Simulation summary

Compound	Space group	Case	Method	Remark	Result	lab value
Ge1 N4 Si2	R3m, rhombohedral	point defect O_N (site 4 of 4), substitution level 1/16	PBE+D3	doubtful: it includes the strain energy of another functional's geometry	substitutional energy -0.7 eV	-
Ge1 O4 Sn1 (010)	P21/c, monoclinic	9.3 Å slab	GGA-PBEsol	-	E_surf 1.2 J m⁻²	-
Pb5 S4 Se1 (100)	C2/m, monoclinic	6.2 Å slab	revTPSS	-	ionization potential (IP) 4.7 eV	-
Hg1 Mg1 S2 (11-20)	R3m, rhombohedral	4.1 Å slab	HSE06@PBE	-	conduction band minimum below the vacuum level 3.4 eV	-
L10 AuCu	-	point defect Ag_Cu, substitution level 1/16	GGA-PBE	-	unit cell dimension a 2.890 Å; c 3.682 Å; average distance from the dopant site to its 12 nearest neighbors 2.839 Å; ΔV/V (per-atom volumes) 1.282 %	-
GeSiC2	I-42d	(110) surface, 11.1 Å film, hydrogen-capped	GGA-PBEsol	-	calculated minimum direct band gap 1.964 eV	-
Cd1 Mg1 O6 Sn2	R3, rhombohedral	point defect Al_Sn (site 1 of 2), 25% Al doping	PBE+D3(BJ)	-	total spin magnetic moment of the cell 1 μ_B; maximum atom-resolved spin moment 0.114 μ_B	-
CuPt-ordered InGaAs2	R3m	(11-20) surface, 4.2 Å film	HSEsol	-	conduction band minimum below the vacuum level 3.5 eV	-
Co6 Ir1 Pd1	Pmm2, orthorhombic	-	SevenNet-l3i5 (machine-learned potential)	-	average volume per atom 12 Å³ per atom	-
zirconium oxide	-	(100) film, thickness ~10 Å, Se replacing the outermost O atoms	GGA-PBEsol	-	nearest-neighbor distance averaged over all atoms 2.134 Å; geometric thickness (center to center of the outermost atoms) 11.27 Å; nearest-neighbor distance between a substituted site and the rest of the film 2.544 Å	-
Co1 Ge1 Ru1 Si1 (100)	P21, monoclinic	4.6 Å slab	GGA-PBEsol	-	E_surf 1.9 J m⁻²	-
Cd1 Hg1 S3 Zn1	P3m1, trigonal	-	GGA-PBEsol	-	unit cell dimension a 4.009 Å; c 9.950 Å; mass density 5.689 g/cc; nearest-neighbor distance averaged over all atoms 2.426 Å; shortest nearest-neighbor distance 2.313 Å	-
C3 Ge2 Si4 Sn1	P3m1, trigonal	neutral point defect V_Ge (3-fold site), 30-atom host supercell, chemical potentials taken from the elemental phases	LDA	doubtful: it includes the strain energy of another functional's geometry	defect formation enthalpy ΔHf -0.4 eV	-
Sb4 Se1 Te5	-	neutral point defect V_Te (site 1 of 3) in a sheet, 20-atom host supercell, chemical potentials taken from the elemental phases	PET-OMAD-S (machine-learned potential)	-	defect formation enthalpy ΔHf 1.4 eV	-
Co1 Cu2 (001)	I4/mmm, tetragonal	5.6 Å slab	MEAM (force field)	-	E_surf 1.4 J m⁻²	-
C2 Si1 W1 (10-10)	P63mc, hexagonal	10.8 Å slab	GGA-PBE	-	nearest-neighbor distance averaged over all atoms 1.900 Å; separation of the film's two opposite outermost atomic planes 10.12 Å; shortest nearest-neighbor distance 1.810 Å	-
platinum(IV) sulfide	P-3m1, trigonal	sheet, 3L	SCAN	-	ionization potential (IP) 5.6 eV	-
RuNiAl2	-	(110) film, about 10 Å thick	GGA-PBEsol	-	WF 4.9 eV	-
B19 MgCd	-	point defect Al_Cd, substitution level 1/16	GGA-PBE	-	average distance from the dopant site to its 12 nearest neighbors 3.094 Å; ΔV/V (per-atom volumes) -0.615 %	-
Cd3ZnTe2Se2	Amm2	-	PET-OMAD-S+D3(BJ) (machine-learned potential)	-	B0 52 GPa	-
Hf1 O6 Sr2 Ti1	I4/m, tetragonal	-	GGA-PBEsol	-	average volume per atom 13 Å³ per atom	-
Ni1 Pd1 Si2 (001)	P21/m, monoclinic	17.5 Å slab	GGA-PBEsol	-	nearest-neighbor distance averaged over all atoms 2.314 Å; separation of the film's two opposite outermost atomic planes 16.34 Å; shortest nearest-neighbor distance 2.264 Å	-
Ni3 Ru2 Si10	Immm, orthorhombic	-	r²SCAN	-	average volume per atom 14 Å³ per atom	-
hexagonal gallium(III) phosphide	-	-	PBEsol+SOC	-	calculated VBM–CBM gap 1.3 eV	GaP (wurtzite, P63mc): band gap = 2.13 eV (nanostructure, 4 K)